GeSn3 (R3m, #160) / GFN1-xTB (tight binding) / V/N: 31 Å³ per atom
N-phase sodium metaniobate / PBEsol / V/N: 12 Å³ per atom [experiment: volume = 11.93 Å³/atom (84 K, diffraction)]